Computed values

With rev-vdW-DF2, we obtain for PdAsSe (Immm, No. 71) an atomic volume of 19.1 Å3/atom. When PdAsSe (P213) is measured, the volume is 18.87 Å³/atom (diffraction).
With PET-MAD-S 1.6+D3(BJ) (machine-learned potential), we obtain for magnesite (MgCO3) (R-3c) an atomic volume of 9.2 Å3/atom. When MgCO3 (R-3c) is measured, the volume is 9.31 Å³/atom (297 K, diffraction).